C12H16N2O12 (P-1): theory against experiment

Volume. Calculations give 8.57 Å³/atom with r²SCAN+rVV10. Experiment gives 9.24 Å³/atom (293 K, diffraction) and 9.24 Å³/atom (293 K, diffraction).